Within PBEsol, HfTiNi₂Si₂ [R3m] ((0001) plane strained biaxially by -0.5%) is found to have a V/N of 14.7 Å3/atom. Within PBEsol, MgCd₂Zn₄Te₇ [R3m] (at 1 GPa) is found to have an orientationally averaged effective hole mass (harmonic average) of 0.242 m_0. Within PET-OMat-S (machine-learned potential), BaCuZnGe₂ [I-4m2] (remark: without LO-TO splitting) is found to have a highest optical phonon frequency at Γ of 183 cm⁻¹. AuCN (gold(I) cyanide) [P6mm] was studied in HSE06+BSE, where its optical reflectivity at a wavelength of 589 nm equals 21.97 % and its optical constant n at 589 nm equals 2.764. Within v2-sregTM, SrCu₂O₃ [Pmmn] is found to have a calculated Eg of 0.00 eV. In the lab, unstrained CuGaO2 (R-3m) shows a band gap of 2.55 eV (powder, optical absorption). Within TASK, delafossite CuGaO2 [R-3m] (-0.75% uniaxial strain along [11-20]) is found to have a calculated Eg of 1.80 eV. Within PET-OMat-S (machine-learned potential), FeCo₂Rh [Pmm2] (remark: not the ground state) is found to have a θD^el of 381.5 K. Within GW (G0W0@r²SCAN), C4H20B4Cl2N2O6 [P-1] (+2.4% uniaxial strain along [010]) is found to have a calculated Eg of 7.16 eV. Ba3Cu6SiGe2 [C2/m] (+2.25% biaxial strain in the (001) plane) was studied in SevenNet-0 (machine-learned potential), where its V/N equals 22.6 Å3/atom. Ga2B3NSb4 [R3m] was studied in PBEsol, where its ΔEf equals 0.52 eV atom⁻¹. LaYAg₃Zn [Cm] was studied in PBEsol, where its V/N equals 21.6 Å3/atom. Ir₂HgGa [Fm-3m] was studied in PET-MAD-S 1.6 (machine-learned potential), where its K0 equals 198 GPa. Within TM, GeSi2C2 [R3m] (on the lattice of SnSi2C2) is found to have an electronic DOS in a window of about ±0.2 eV centered on the Fermi energy of 0.120 states/eV per atom. Within HSE06+D3(BJ), Ag₂Bi₂ZrO₄Se₂ [I4/mmm] (remark: doubtful: it includes the strain energy of another functional's geometry) is found to have a ΔEf of -1.46 eV atom⁻¹. Within HSE06, AlSiO3 [P-31m] (+1.5% biaxial strain in the (0001) plane) is found to have a calculated Eg of 6.73 eV. Pb₄SnS₅ [R-3m] was studied in r²SCAN+rVV10 (remark: doubtful: it includes the strain energy of another functional's geometry), where its ΔEf equals -0.69 eV atom⁻¹. Within PET-MAD-S 1.6 (machine-learned potential), Zr₄Fe₂Pt₂SbAs₃ [C2] ((100) plane strained biaxially by -1.5%) is found to have a strain energy per atom of 6.231 meV per atom and an average in-plane stress (σxx + σyy)/2 (tensile > 0) of -3.596 GPa. SrAl2O4 [Ama2] was studied in SevenNet-l3i5+D3(BJ) (machine-learned potential), where its lowest zone-centre optic mode frequency (negative when imaginary) equals -26.02 cm⁻¹. Within PET-OMat-S (machine-learned potential), SnGe5C2 [Pmm2] (remark: without LO-TO splitting) is found to have a highest optical phonon frequency at Γ of 650 cm⁻¹. Within LAK, Li2YAsO4 [P2/m] (remark: doubtful: it includes the strain energy of another functional's geometry) is found to have a ΔEf of -2.16 eV atom⁻¹. InAl₅As₃P₃ [P3m1] was studied in PBEsol (remark: doubtful), where its orientationally averaged electronic relative permittivity εr,∞ equals 9.504 and its long-wavelength index of refraction (isotropic average) equals 3.083. HfZrSTeSe₂ [Pm] ((100) plane strained biaxially by -1.5%) was studied in rev-vdW-DF2, where its electronic DOS in a window of about ±0.2 eV centered on the Fermi energy equals 0.177 states/eV per atom, its strain energy per atom equals 4.492 meV per atom and its average in-plane stress (σxx + σyy)/2 (tensile > 0) equals -1.731 GPa. Within PBEsol, NaAuO2 [Cmcm] (+2% uniaxial strain along [010]) is found to have a V/N of 14.9 Å3/atom. LaYO₃ (lanthanum yttrium oxide) [P-6m2] ((0001) plane strained biaxially by +1.6%) was studied in LDA, where its orientationally averaged effective hole mass (harmonic average) equals 1.558 m_0, its strain energy per atom equals 6.421 meV per atom and its average in-plane stress (σxx + σyy)/2 (tensile > 0) equals 3.358 GPa. PdNiSn₆ [P-1] was studied in PBEsol, where its calculated Eg equals 0.00 eV. Within LDA, Mn₂RuAuSb₂ [P-4m2] (+2% strain applied along the [110] axis) is found to have a V/N of 19.0 Å3/atom. Al₂Hf₂O₇ [C2/m] was studied in PBEsol, where its lowest zone-centre optic mode frequency (negative when imaginary) equals -107.6 cm⁻¹, its orientationally averaged electronic relative permittivity εr,∞ equals 3.918 and its long-wavelength index of refraction (isotropic average) equals 1.979. Mn₂Ni₃ [R-3m] ((10-10) plane strained biaxially by -2.4%) was studied in PBEsol+DMFT, where its largest paramagnetic-state d-shell local moment at long times equals 0.570 μB, its max. instantaneous d moment equals 2.110 μB and its m*/m_band equals 1.761. CaIrAu [Imma] was studied in PBEsol, where its electronic DOS in a window of about ±0.2 eV centered on the Fermi energy equals 0.766 states/eV per atom. AlB₄Sb₃As₂ [R3m] was studied in PET-MAD-S 1.6 (machine-learned potential), where its lowest zone-centre optic mode frequency (negative when imaginary) equals 52.12 cm⁻¹. ordered Si₀.₅Ge₂.₅N₄ [Pm] (shear strain of +3.6% between the [001] and [010] directions) was studied in HSE06, where its electron band mass equals 0.30 m_0. PtPd₃Co₄ [I4/mmm] was studied in EAM (force field), where its single-crystal elastic constant C44 equals 97.98 GPa, its Poisson's ratio from the Hill-averaged bulk and shear moduli equals 0.356, its longitudinal wave speed cL in a polycrystal equals 4.934 km s⁻¹, its vt (polycrystal) equals 2.334 km s⁻¹ and its θD^el equals 332.0 K.